DFT results

compound; space group; system; functional; remark; result; expt.
Ca2Ag; Pnma; neutral Ca-on-Ag antisite, 24-atom cell, Ca-rich; PET-OMat-S (machine-learned potential); -; defect formation energy 0.94 eV; -
(10-11)-oriented trigonal NiCu2 surface; P-3m1, No. 164; 10.2 Å film; r2SCAN+rVV10; -; E_vac − EF 5.09 eV; -
rhombohedral MgCr3Fe2O8; R3m, No. 160; neutral missing Fe atom (4-fold site), 28-atom cell; DFT (r2SCAN); -; "average nearest-neighbor outward relaxation at the defect site 0.125 angstrom; max. displacement of host atoms 0.184 angstrom"; -
hexagonal Hf3Cu2Zn3; P-62m, No. 189; Ag dopant on a Cu site, 1 in 6; DFT (r2SCAN); -; "lattice parameter a 6.565 angstrom; cell parameter along the c axis 3.635 angstrom; average nearest-neighbor distance at the 9-coordinate dopant site 2.761 angstrom; ΔV_atom/V_atom 1.717 %"; -
Ag2TeS3; Cc; -; DFT-PBEsol; -; cell volume per atom 21.8 Å3/atom; volume 22.90 Å³/atom (diffraction)
V3Mo2Rh; P4/mmm; (110) surface, 8.6 Å film; HSE12; -; calculated energy band gap 0.00 eV; -
(010)-oriented orthorhombic Sc2GaTe surface; Cmcm, No. 63; 11.0 Å film; DFT (r2SCAN); -; "average nearest-neighbor distance 2.796 angstrom; vertical distance between the film's topmost and bottommost nuclei 8.740 angstrom"; -
monoclinic In2Al3GaP4As2; C2, No. 5; -; optB88-vdW; doubtful: it includes the strain energy of another functional's geometry; heat of formation -0.46 eV/atom; -
monoclinic Mo3Al8; C2/m, No. 12; Fe dopant on a Mo site (12-fold site), 1 in 9; PBEsol+DMFT; -; "largest paramagnetic-state d-shell local moment at long times 1.579 Bohr magnetons; instantaneous d-shell moment (maximum over sites) 2.064 Bohr magnetons"; -
rhombohedral LaPdRh3Hg; R3m, No. 160; -; DFT-PBEsol; -; cell volume per atom 17.6 Å3/atom; -
triclinic Be4Si4SbNAs6; P1, No. 1; -; MS-PBEl; -; cell volume per atom 18.2 Å3/atom; -
(110)-oriented tetragonal Sc3VRu4 surface; P4/mmm, No. 123; 6.6 Å film; DFT (r2SCAN); -; "average nearest-neighbor distance 2.606 angstrom; vertical distance between the film's topmost and bottommost nuclei 4.705 angstrom; smallest interatomic separation 2.432 angstrom"; -
Hf4ZrS10; P-3m1; neutral S vacancy (site 2 of 5), 60-atom cell; r2SCAN+D3(BJ); -; "average nearest-neighbor outward relaxation at the defect site 0.067 angstrom; max. displacement of host atoms 0.068 angstrom"; -
(100)-oriented orthorhombic KGeNO surface; Pca2_1, No. 29; 14.4 Å film; HISS+SOC; -; calculated Eg^dir 4.471 eV; -
CdSiSb2; -; (110)-cut slab, about 9 Å thick (on the ordered crystal's own axes), with Bi for the outermost Sb; DFT (r2SCAN); -; E_vac − E_VBM 4.55 eV; -
tetragonal Zr2Cu2Zn; P4/mbm, No. 127; neutral missing Zr atom, 30-atom cell, from the pure elements; hybrid DFT (HSE06); doubtful: it includes the strain energy of another functional's geometry; defect formation energy 2.69 eV; -
hexagonal Ti3Ni2Au3; P-62m, No. 189; -; hybrid DFT (HSE06); -; DOS within ~0.4 eV of EF 0.463 states/eV per atom; -
chalcopyrite AgAlSe2; I-42d, No. 122; Ru dopant on an Ag site, 1 in 10; hybrid DFT (HSE06); -; "lattice parameter a 5.985 angstrom; cell parameter along the c axis 11.02 angstrom; average nearest-neighbor distance at the 4-coordinate dopant site 2.589 angstrom; ΔV_atom/V_atom -0.502 %"; -
cubic NbPdCu4; F-43m, No. 216; neutral B in an interstitial position, 24-atom cell; HSEsol; -; DOS within ~0.4 eV of EF 0.334 states/eV per atom; -
HfZrNb2Sn2; I4mm; (100) surface, 8.0 Å film; DFT (r2SCAN); -; E_surf 2.05 J/m²; -
ferroelectric LiTaO3; R3c; Te substituting for Ta, 7.14% Te; r2SCAN+D3(BJ); -; "total spin magnetic moment of the cell 1 Bohr magnetons; maximum atom-resolved spin moment 0.166 Bohr magnetons"; -
theta-TaN; -; -; DFT (r2SCAN); -; heat of formation -1.35 eV/atom; TaN (phase not stated): formation enthalpy -58.2 kcal/mol (298 K)
(010)-oriented monoclinic AgMnBr3 surface; C2/m, No. 12; 12.2 Å film; DFT (r2SCAN); -; E_surf 0.16 J/m²; -
Hf3Rh2Al3; P-62m; neutral Rh-on-Hf antisite, 24-atom cell; DFT (r2SCAN); -; DOS within ~0.4 eV of EF 0.493 states/eV per atom; -